A15 Nb₃Ge by BLYP -> longitudinal sound speed c_l 5.11 km/s, v_T 2.26 km/s, Debye temperature (Θ_D) 290 K [experiment: longitudinal speed of sound = 5.78 km/s (300 K), transverse speed of sound = 2.9 km/s (300 K), Debye temperature = 302 K (calorimetric, crystalline, low-temperature limit)]
Heusler Ni₂HfAl by HSE06 -> local spin moment on Ni 0.26 μB
V₄O₇ (space group P1̄) by SCAN -> local spin moment on V 1.33 μB
DyNiSb (space group F-43m) by rev-vdW-DF2 -> a-axis length 6.304 Å [experiment: a = 6.308 Å (diffraction)]
zero-dimensional perovskite Cs₄PbBr₆ by PBEsol (remark: the highest polar mode's) -> long-wavelength transverse optical (TO) phonon frequency 106 cm-1
rock-salt EuS (space group Fm-3m) by B3LYP -> calculated electronic band gap 1.3 eV [experiment: optical gap = 1.65 eV (rock-salt, 300 K)]
rock-salt TaC by r2SCAN+D4 -> E_form -0.7 eV/atom [experiment: formation enthalpy = -34.3 kcal/mol, or -0.744 eV/atom (298 K)]
NaCl-type CsH by r2SCAN -> E_form -0.3 eV/atom [experiment: formation enthalpy = -54.19 kJ/mol (powder, 298.15 K, National Bureau of Standards evaluation of thermochemical measurements)]
B3 MgS, at the r2SCAN geometry by QSGW -> calculated electronic band gap 6.3 eV
NaCl-type PrAs by BEEF-vdW -> E_form -1.5 eV/atom [experiment: formation enthalpy = -73.4 kcal/mol (NaCl structure)]
wurtzite BeO (space group P6₃mc), at the r2SCAN geometry by QSGW with the vertex -> calculated electronic band gap 11.6 eV [experiment: band gap = 10.6 eV (wurtzite)]
B33 ZrNi (space group Cmcm) by PBE+D3 -> longitudinal sound speed c_l 5.10 km/s, v_T 2.23 km/s, Debye temperature (Θ_D) 289 K [experiment: Debye temperature = 270 K (CrB type)]
K₂FeGe₃Se₈ (space group P2₁) by LDA -> a-axis length 7.262 Å, cell parameter along the b axis 11.717 Å, lattice parameter c 17.185 Å, unit cell parameter beta 96.11 degrees
Re₂C (space group P6₃/mmc) by RPBE -> bulk modulus 389 GPa [experiment: bulk modulus = 375 GPa (single crystal, single-crystal XRD under compression)]
full-Heusler Co₂VGa by RPBE -> E_form -0.3 eV/atom [experiment: formation enthalpy = -113 kJ/mol, or -0.294 eV per atom (at 298 K, by direct synthesis calorimetry)]
La₂ZrS₅ (space group Pnma) by vdW-DF-cx -> V/N 21 Å^3/atom [experiment: volume = 21.71 Å³/atom (100 K, diffraction)]
rock-salt SrO (space group Fm3̄m) by optB86b-vdW -> E_form -3.0 eV/atom [experiment: formation enthalpy = -592 kJ/mol (298 K, Kubaschewski thermochemical tables)]
Pb2(VO)3(SeO3)5 (space group Pnma), on the r2SCAN+U structure by LC-ωPBE -> calculated E_g (direct) 9.59 eV
crednerite (CuMnO₂), at the r2SCAN+U geometry by PBEsol with its own U and V -> local spin moment on Mn 3.48 μB [experiment: ordered moment = 3.03 μB (for Mn, 4 K, neutron powder diffraction)]
AlCl₃ (space group C2/m) by revPBE (remark: it relaxed far from the starting structure) -> E_form -1.5 eV/atom [experiment: formation enthalpy = -704.2 kJ/mol (298.15 K)]
cubic Na₂WO₄ by revTPSS -> a-axis length 9.168 Å [experiment: a = 9.13 Å (298 K, time-of-flight neutron powder diffraction)]
EuCdGeSe₄ (space group Ama2) by B3LYP -> a-axis length 11.137 Å, cell parameter along the b axis 11.029 Å, lattice parameter c 6.834 Å [experiment: a = 10.752, b = 10.627, c = 6.674 Å (293 K, X-ray diffraction, on the paper's own axes)]
Na3WO4Cl (space group P4/nmm) by LDA -> E_form -2.3 eV/atom
orthoferrite YbFeO₃ (space group Pnma) by HSEsol -> local spin moment on Yb 0.98 μB, local spin moment on Fe 3.95 μB
GdAg₂ (space group I4/mmm) by rev-vdW-DF2 -> local spin moment on Gd 6.98 μB
FeV2O4 (space group Fd-3m) by r2SCANh -> a-axis length 8.379 Å [experiment: a = 8.46 Å (spinel, X-ray diffraction)]
B₄C (space group Cm) by PBEsol -> a-axis length 8.742 Å, cell parameter along the b axis 5.580 Å, lattice parameter c 5.027 Å, unit cell parameter beta 118.74 degrees
chalcopyrite CdGeAs₂ (space group I4̄2d) by revTPSS -> G_iso 26.6 GPa, E (polycrystalline average) 68.8 GPa, ν (polycrystalline) 0.293, C11 82.6 GPa, C12 42.6 GPa, C13 44.4 GPa [experiment: shear modulus = 29.5 GPa, Young's modulus = 76.2 GPa, Poisson's ratio = 0.32, C11 = 94.5 GPa (tetragonal, single crystal, 298 K), C12 = 59.6 GPa (tetragonal, single crystal, 298 K), C13 = 59.6 GPa (single crystal)]
La₂Zr₂O₇ (space group Fd3̄m) by r2SCAN+D3 -> E_form -3.8 eV/atom [experiment: formation enthalpy = -4102 kJ/mol (powder, 298 K, high-temperature oxide melt drop solution calorimetry)]
Ag5SbS4 (space group Cmc21) by r2SCAN0 -> calculated electronic band gap 2.5 eV [experiment: band gap = 1.6 eV (stephanite)]
half-Heusler LiCdP (space group F-43m) by PBE0 -> V/N 19 Å^3/atom
tetragonal TlInTe₂, cell and ions relaxed in r2SCAN+rVV10 by r2SCANh -> calculated electronic band gap 1.1 eV [experiment: band gap = 0.86 eV (indirect)]